First-principles data

| Crystal | Space group | Case | Method | Remark | Result | measured |
|---|---|---|---|---|---|---|
| ordered BaAl$_{1.5}$Ga$_{0.5}$Se$_4$ | Pm | - | r2SCAN | - | hole effective mass (harmonic mean over directions) 0.857 m0; Hill shear modulus 17.76 GPa; E$_{VRH}$ 44.60 GPa; BaGa$_2$Se$_4$–BaAl$_2$Se$_4$ mixing energy (Cccm endmembers as reference) 0.896 meV per atom; VRH Poisson's ratio 0.256; polycrystalline longitudinal sound velocity 3.554 km/s | - |
| ordered W$_{0.2}$Mo$_{0.8}$S$_2$ | Cm | nanosheet, 1-layer slab | rVV10 | doubtful | hole effective mass (harmonic mean over directions) 3.187 m0 | - |
| NbTl$_2$CsTe$_4$ | I-42m | - | r2SCAN+SOC | doubtful | hole effective mass (harmonic mean over directions) 0.815 m0 | - |
| Sr$_2$GeS$_4$ | Fddd | - | PBEsol | - | hole effective mass (harmonic mean over directions) 0.857 m0 | - |
| GaSe2 | P-1 | sheet, 2 layers | r2SCAN+D3(BJ) | - | hole effective mass (harmonic mean over directions) 2.144 m0 | - |
| Ga2NbPO8 | P-4 | - | PBEsol | doubtful | hole effective mass (harmonic mean over directions) 5.674 m0 | - |
| Al2S2Se | I41md | - | PBEsol | - | hole effective mass (harmonic mean over directions) 1.837 m0; Hill shear modulus 19.49 GPa; E$_{VRH}$ 47.80 GPa; c$_{11}$ 70.22 GPa; c$_{12}$ 10.37 GPa; c$_{13}$ 13.40 GPa | - |
| ordered In$_{0.75}$Ga$_{0.25}$Sb | Amm2 | - | HISS+SOC | - | hole effective mass (harmonic mean over directions) 0.081 m0 | - |
| ordered In$_{0.5}$Ga$_{0.5}$S$_{0.5}$Se$_{0.5}$ | Pmn2$_1$ | - | SCAN | - | hole effective mass (harmonic mean over directions) 0.434 m0 | - |
| CoO$_8$Cl$_2$ | R-3 | - | HISS | doubtful: differences from other cells or methods may come from unequal k-meshes, smearings or other settings | hole effective mass (harmonic mean over directions) 4.362 m0 | - |
| AuSrP | Cmc2$_1$ | - | MS1 | doubtful: the gap is so narrow that the bands may be inverted | hole effective mass (harmonic mean over directions) 0.154 m0 | - |
| Al$_2$MgGeO$_6$ | C2/c | - | r2SCAN | - | hole effective mass (harmonic mean over directions) 1.663 m0 | - |
| chalcopyrite CdSiSb$_2$ | - | - | GLLB-SC | - | hole effective mass (harmonic mean over directions) 0.080 m0 | - |
| ordered LiBr$_{0.5}$I$_{0.5}$ | Cm | - | PBEsol | doubtful | hole effective mass (harmonic mean over directions) 1.183 m0 | - |
| GaAgP$_2$S$_6$ | C2 | nanosheet, 2L | rVV10 | - | hole effective mass (harmonic mean over directions) 0.869 m0 | - |
| Pd$_4$Ti$_2$ZrSb$_4$ | I-42m | - | PBEsol | doubtful | hole effective mass (harmonic mean over directions) 0.814 m0 | - |
| SrPb2I2Br4 | Pm | - | rVV10 | doubtful | hole effective mass (harmonic mean over directions) 0.924 m0 | - |
| ZnAgCuSiSe$_2$Te$_2$ | C2 | - | r2SCAN | doubtful | hole effective mass (harmonic mean over directions) 0.208 m0 | - |
| Pb$_2$CaO$_2$Cl$_2$ | C2/m | - | rVV10 | doubtful | hole effective mass (harmonic mean over directions) 3.757 m0 | - |
| NbSc$_2$NaN$_4$ | Fmm2 | - | r2SCAN+D3(BJ) | - | hole effective mass (harmonic mean over directions) 1.738 m0 | - |
| Ga$_4$CdP$_4$S | Cm | - | PBEsol | - | hole effective mass (harmonic mean over directions) 0.231 m0 | - |
| Cu2AgInTiSe4 | P-42m | - | LDA | - | hole effective mass (harmonic mean over directions) 1.354 m0 | - |
| 2H-WS2 | P63/mmc | - | rev-vdW-DF2 | - | hole effective mass (harmonic mean over directions) 0.687 m0 | WS2 (single layer, P63/mmc): hole mass 0.39 m_e (monolayer, film, 300 K, parabolic fit of ARPES bands) |
| HfLa$_2$MgO$_6$ | R-3 | - | PBEsol | - | hole effective mass (harmonic mean over directions) 1.051 m0 | - |